First-principles data

At the HSEsol level, the Pd2Ag2Al(110) surface in No. 139 (8.2 Å film) (remark: doubtful: it includes the strain energy of another functional's geometry) shows a surface energy per unit area of 1.39 J m⁻².
According to MACE-MPA-0 (machine-learned potential), the MoNiB2(001) surface in No. 62 (4.5 Å film) has a surface energy per unit area of 2.39 J m⁻².
According to DFT-r2SCAN, La2Ni2In in No. 127 has a lattice parameter a of 7.627 Å, a cell length c of 3.868 Å, a mass per unit volume of 7.528 g/cm^3, an average distance from each atom to its closest neighbor of 2.799 Å and a minimum interatomic distance of 2.534 Å. As measured, it has a = 7.645, c = 3.891 Å (tetragonal Mo2FeB2 type, single crystal, powder XRD).
At the r2SCAN+rVV10 level, a neutral chromium-site vacancy in a sheet of Cr2PdTe6 (36-atom cell, from the pure elements) (remark: doubtful: it includes the strain energy of another functional's geometry) shows a formation enthalpy of 2.53 eV.